Calculated properties

1. Ga$_5$Ir$_6$Hf (Immm, No. 71): DFT (r2SCAN) unscreened plasma energy of free electrons 4.69 eV, least unscreened plasma energy over polarisations 3.33 eV, lowest plasmon 20.12 eV, sunlight absorbed by an opaque piece 46 %, daylight through a 10 nm film 28 %, width of hyperbolic range 0.00 eV
2. HfPd2Pt (I4/mmm): DFT (r2SCAN) unscreened plasma energy of free electrons 4.42 eV, least unscreened plasma energy over polarisations 3.96 eV, lowest plasmon 10.25 eV, sunlight absorbed by an opaque piece 50 %, daylight through a 10 nm film 22 %, width of hyperbolic range 0.00 eV
3. Be$_2$Mn (P6$_3$/mmc, No. 194): DFT (r2SCAN) unscreened plasma energy of free electrons 1.79 eV, lowest plasmon 20.55 eV, sunlight absorbed by an opaque piece 43 %, daylight through a 10 nm film 24 %, mean interband ε2 from 800 to 2500 nm 44
4. PdTaGe (Pnma, No. 62): DFT (r2SCAN) unscreened plasma energy of free electrons 3.03 eV, least unscreened plasma energy over polarisations 2.67 eV, lowest plasmon 19.95 eV, sunlight absorbed by an opaque piece 48 %, daylight through a 10 nm film 23 %, width of hyperbolic range 0.00 eV
5. bcc Co: DFT (r2SCAN) unscreened plasma energy of free electrons 8.84 eV, lowest plasmon 15.34 eV, plasmonic quality −ε1/ε2 at 633 nm 0.32, sunlight absorbed by an opaque piece 27 %, daylight through a 10 nm film 34 %, mean interband ε2 from 800 to 2500 nm 12 [observed: Co (P63/mmc): plasma energy 3.97 eV (Drude fit by eye to infrared optical constants)]
6. ZnRhCaSr (R3m, No. 160): r2SCAN+rVV10 unscreened plasma energy of free electrons 4.16 eV, least unscreened plasma energy over polarisations 3.90 eV, lowest plasmon 6.67 eV, plasmonic quality −ε1/ε2 at 633 nm 0.33, sunlight absorbed by an opaque piece 42 %, daylight through a 10 nm film 41 %
7. CaRhCuGe2 (I-4m2): DFT (r2SCAN) unscreened plasma energy of free electrons 5.07 eV, least unscreened plasma energy over polarisations 5.02 eV, lowest plasmon 15.19 eV, plasmonic quality −ε1/ε2 at 633 nm 0.70, sunlight absorbed by an opaque piece 40 %, daylight through a 10 nm film 52 %
8. Ga$_4$Ag$_6$Sr (P-6m2, No. 187): DFT (r2SCAN) unscreened plasma energy of free electrons 5.56 eV, least unscreened plasma energy over polarisations 5.08 eV, lowest plasmon 10.04 eV, plasmonic quality −ε1/ε2 at 633 nm 1.2, sunlight absorbed by an opaque piece 24 %, daylight through a 10 nm film 30 %
9. MgY$_2$ (Cmcm, No. 63): DFT (r2SCAN) unscreened plasma energy of free electrons 2.64 eV, least unscreened plasma energy over polarisations 2.45 eV, lowest plasmon 11.45 eV, plasmonic quality −ε1/ε2 at 633 nm 0.05, sunlight absorbed by an opaque piece 43 %, daylight through a 10 nm film 25 %
10. AgPd$_5$La$_6$ (Immm, No. 71): DFT (r2SCAN) unscreened plasma energy of free electrons 4.62 eV, least unscreened plasma energy over polarisations 4.19 eV, lowest plasmon 10.61 eV, sunlight absorbed by an opaque piece 45 %, daylight through a 10 nm film 23 %, width of hyperbolic range 0.00 eV
11. InAu$_2$GeTe$_4$ (I-4, No. 82): r2SCAN+rVV10 unscreened plasma energy of free electrons 2.08 eV, least unscreened plasma energy over polarisations 1.44 eV, lowest plasmon 12.91 eV, interband onset 0.53 eV, sunlight absorbed by an opaque piece 64 %, daylight through a 10 nm film 38 %
12. CaBaN (P3m1, No. 156): r2SCAN+rVV10 unscreened plasma energy of free electrons 2.54 eV, least unscreened plasma energy over polarisations 0.99 eV, lowest plasmon 8.31 eV, interband onset 0.81 eV, sunlight absorbed by an opaque piece 73 %, daylight through a 10 nm film 63 %
13. Ru$_3$HfSc$_2$ (P4/mmm, No. 123): DFT (r2SCAN) unscreened plasma energy of free electrons 6.51 eV, lowest plasmon 11.85 eV, sunlight absorbed by an opaque piece 44 %, daylight through a 10 nm film 27 %, width of hyperbolic range 0.00 eV, mean interband ε2 from 800 to 2500 nm 9.5
14. Zn$_6$Au$_8$Ag (R-3, No. 148): DFT (r2SCAN) unscreened plasma energy of free electrons 5.53 eV, least unscreened plasma energy over polarisations 5.22 eV, plasmonic quality −ε1/ε2 at 633 nm 1.5, sunlight absorbed by an opaque piece 22 %, daylight through a 10 nm film 28 %, width of hyperbolic range 0.00 eV
15. Al$_3$Ga$_4$MgCa$_2$ (P-4m2, No. 115): DFT (r2SCAN) unscreened plasma energy of free electrons 4.46 eV, least unscreened plasma energy over polarisations 2.15 eV, lowest plasmon 13.25 eV, sunlight absorbed by an opaque piece 40 %, daylight through a 10 nm film 13 %, width of hyperbolic range 0.24 eV
16. Sn$_2$AgZr (P4/nmm, No. 129): DFT (r2SCAN) unscreened plasma energy of free electrons 4.06 eV, least unscreened plasma energy over polarisations 3.37 eV, lowest plasmon 14.37 eV, plasmonic quality −ε1/ε2 at 633 nm 0.01, sunlight absorbed by an opaque piece 42 %, daylight through a 10 nm film 20 %
17. Sn$_4$AgRu (I4/mcm, No. 140): DFT (r2SCAN) unscreened plasma energy of free electrons 3.60 eV, least unscreened plasma energy over polarisations 3.46 eV, lowest plasmon 13.89 eV, sunlight absorbed by an opaque piece 45 %, daylight through a 10 nm film 15 %, width of hyperbolic range 0.00 eV
18. In$_5$Au$_4$Sr$_2$ (Immm, No. 71): DFT (r2SCAN) unscreened plasma energy of free electrons 4.78 eV, least unscreened plasma energy over polarisations 4.55 eV, lowest plasmon 10.66 eV, plasmonic quality −ε1/ε2 at 633 nm 0.73, sunlight absorbed by an opaque piece 27 %, daylight through a 10 nm film 22 %
19. Os (P6$_3$/mmc, No. 194): DFT (r2SCAN) unscreened plasma energy of free electrons 8.61 eV, sunlight absorbed by an opaque piece 36 %, daylight through a 10 nm film 22 %, mean interband ε2 from 800 to 2500 nm 18
20. Zr6AlTe2 (P-62m): DFT (r2SCAN) unscreened plasma energy of free electrons 1.99 eV, least unscreened plasma energy over polarisations 1.78 eV, lowest plasmon 17.56 eV, plasmonic quality −ε1/ε2 at 633 nm 0.25, sunlight absorbed by an opaque piece 43 %, daylight through a 10 nm film 27 %
21. Sn$_5$Na (P-42$_1$m, No. 113): DFT (r2SCAN) unscreened plasma energy of free electrons 4.36 eV, least unscreened plasma energy over polarisations 0.97 eV, lowest plasmon 12.88 eV, sunlight absorbed by an opaque piece 43 %, daylight through a 10 nm film 19 %, width of hyperbolic range 0.38 eV
22. AlCu$_2$Ni$_6$Ca$_3$ (R-3m, No. 166): DFT (r2SCAN) unscreened plasma energy of free electrons 2.96 eV, least unscreened plasma energy over polarisations 2.69 eV, lowest plasmon 8.35 eV, plasmonic quality −ε1/ε2 at 633 nm 0.48, sunlight absorbed by an opaque piece 38 %, daylight through a 10 nm film 28 %
23. Al$_2$Au$_8$Ag$_3$ (P2/m, No. 10): DFT (r2SCAN) unscreened plasma energy of free electrons 6.55 eV, least unscreened plasma energy over polarisations 5.74 eV, plasmonic quality −ε1/ε2 at 633 nm 1.7, sunlight absorbed by an opaque piece 19 %, daylight through a 10 nm film 35 %, width of hyperbolic range 0.00 eV
24. Au$_6$Ag (P4/mmm, No. 123): DFT (r2SCAN) unscreened plasma energy of free electrons 5.85 eV, least unscreened plasma energy over polarisations 5.69 eV, plasmonic quality −ε1/ε2 at 633 nm 1.7, sunlight absorbed by an opaque piece 26 %, daylight through a 10 nm film 43 %, width of hyperbolic range 0.00 eV